First-principles data

Crystal & Space group & System & measured & Functional & Remark & Result \\
\hline
manganese boride Mn$_{2}$B & I4/mcm & - & formation enthalpy = -91.6 kJ/mol (tetragonal, 298 K) & r2SCAN+rVV10 & - & E$_{f}$ -0.21 eV per atom \\
yttrium iron zinc carbide Y$_{2}$FeZnC & P4/mmm & ε_[110] = +3.6%, uniaxial & - & PET-OMat-S (machine-learned potential) & without LO-TO splitting & maximum zone-center phonon frequency (no LO-TO splitting) 726 1/cm \\
YPt3Ge & P4mm & - & - & AM05 & - & calculated E$_{g}$ 0.00 eV \\
w-BN & P6$_{3}$mc & ε$_{biax}$ = +0.5% in the (11$\bar{2}$0) plane & unstrained BN (phase not stated): band gap = 6.0 eV & PBEsol+D3(BJ) & - & calculated E$_{g}$ 4.96 eV \\
Sc2ZrCu3 & P4/mmm & - & - & DFT (PBEsol) & - & atomic volume 16.6 Å^3/atom \\
Sn$_{2}$Si$_{3}$Ge$_{3}$ & Cm & - & - & r2SCAN meta-GGA & doubtful & effective mass of electrons 0.23 m₀ \\
Sn4S6TeSe & Cm & - & - & r2SCAN+rVV10 & - & E$_{f}$ -0.49 eV per atom \\
BaSr2Bi2 & P-3m1 & on the lattice of BaSr2Sb2 & - & PBEsol+SOC & - & calculated E$_{g}$ 0.67 eV \\
Ti$_{2}$Hf$_{3}$CN$_{4}$ & P$\bar{6}$m2 & - & - & PET-OMat-S (machine-learned potential) & without LO-TO splitting & maximum zone-center phonon frequency (no LO-TO splitting) 605 1/cm \\
barium tin nitride BaSnN$_{2}$ & I$\bar{4}$2d & - & - & r2SCAN meta-GGA & - & static relative permittivity 18.0 \\
SrAlSiO4F & C2/c & - & - & r2SCAN meta-GGA & doubtful & m$_{h}$* (harmonic average over directions) 2.063 m₀ \\
LiSeO$_{3}$F & C2/m & - & - & rVV10 & - & effective mass of electrons 0.80 m₀ \\
PbAg$_{2}$SiSTe$_{3}$ & Cm & - & - & DFT-LDA & - & effective mass of electrons 0.43 m₀ \\
BaO & P42/mnm & - & BaO (phase not stated): band gap = 3.98 eV (2 K, direct, at X) & B3LYP & - & calculated E$_{g}$ 3.24 eV \\
antiperovskite Ca$_{3}$SnO & - & ε$_{biax}$ = +0.75% in the (111) plane & unstrained Ca3SnO (Pm-3m): a = 4.834 Å (diffraction) & HSE06 hybrid DFT & - & length of lattice vector a 4.848 angstrom; mass density 3.716 g/cm^3; mean NN distance 2.623 angstrom; min. Sn–1NN distance 3.417 angstrom; distance from tin to the furthest atom in its first coordination sphere 3.439 angstrom; strain along the (111) plane normal -0.237 % \\
MgCu$_{2}$GeSe$_{4}$ & I$\bar{4}$2m & - & - & MVS & - & effective mass of electrons 0.19 m₀ \\
hexagonal InGaO$_{3}$ & - & applied [0001]–[11$\bar{2}$0] shear of +2.25% & - & r2SCAN meta-GGA & - & E$_{strain}$ 1.849 meV per atom; shear stress 2.288 GPa \\
strontium zinc silicide SrZnSi & P6$_{3}$/mmc & - & - & DFT (PBEsol) & - & E$_{f}$ -0.46 eV per atom \\
lutetium gallium telluride Lu$_{2}$GaTe & R$\bar{3}$m & - & - & DFT (PBEsol) & - & elastic stiffness constant C$_{13}$ 52.96 GPa; elastic stiffness constant C$_{33}$ 112.5 GPa; elastic stiffness constant C$_{44}$ 61.61 GPa; direction-averaged ω$_{p}$ 3.643 eV; bare in-plane plasma frequency ω$_{p}$,ab 4.120 eV; ω$_{p}$ ∥ c 2.425 eV \\
intermetallic PdIn$_{2}$ & R$\bar{3}$m & - & - & PET-MAD-S 1.6 (machine-learned potential) & - & atomic volume 20.9 Å^3/atom \\
Ba$_{5}$OSe$_{4}$ & Immm & - & - & HSE06 hybrid DFT & - & calculated E$_{g}$ 2.67 eV \\
intermetallic CaMgLa$_{2}$ & Fm$\bar{3}$m & - & - & DFT (PBEsol) & - & bulk modulus K 30 GPa \\
CsNaPdH2 & I4mm & - & - & DFT-LDA & - & E$_{f}$ -0.25 eV per atom \\
strontium indium arsenide Sr$_{3}$In$_{2}$As$_{4}$ & C2/m & - & - & HSE06 hybrid DFT & - & E$_{f}$ -0.94 eV per atom \\
intermetallic Sc$_{3}$HfCu$_{2}$ & P4/mmm & - & - & PET-OMat-S (machine-learned potential) & - & elastic stiffness constant C$_{44}$ 52.58 GPa; ν$_{VRH}$ 0.299; polycrystalline longitudinal elastic wave velocity v$_{l}$ 4.571 km/s; aggregate shear-wave velocity V$_{S}$ 2.446 km/s; θ$_{D}$ from elastic constants 304.1 K \\
BaAg2TiF8 & P2/m & - & - & DFT-LDA & - & atomic volume 14.4 Å^3/atom \\
Ta$_{3}$Zr$_{3}$CN$_{2}$ & P3m1 & - & - & DFT (PBEsol) & - & atomic volume 14.6 Å^3/atom \\
BaCd2 & Fd-3m & - & - & HISS & - & DOS within ~0.2 eV of E$_{F}$ 0.782 states/eV per atom \\
magnesium hafnium phosphide MgHf$_{3}$P$_{4}$ & Pm$\bar{3}$m & - & - & WC & - & E$_{f}$ -1.13 eV per atom \\
VMo2S5Se & P3m1 & on the lattice of WMo2S5Se & - & DFT-LDA & - & DOS within ~0.2 eV of E$_{F}$ 0.376 states/eV per atom; maximum atom-resolved spin moment 0.000 Bohr magnetons \\
zinc-blende ZnSe & F-43m & +4.5% uniaxial strain along [110] & unstrained ZnSe (zincblende, F-43m): density = 5.27 g/cm³ & r2SCAN meta-GGA & - & mass density 5.186 g/cm^3; mean NN distance 2.454 angstrom; min. Zn–1NN distance 2.454 angstrom; distance from zinc to the furthest atom in its first coordination sphere 2.484 angstrom; ⟨ε$_{⊥}$⟩ -1.338 % \\
Ga$_{6}$BAs$_{7}$ & R3m & - & - & PET-MAD-S 1.6 (machine-learned potential) & - & Hill shear modulus 44.43 GPa; E$_{VRH}$ 109.8 GPa; elastic stiffness constant C$_{11}$ 131.8 GPa; elastic stiffness constant C$_{12}$ 39.73 GPa; elastic stiffness constant C$_{13}$ 31.97 GPa; elastic stiffness constant C$_{33}$ 151.9 GPa \\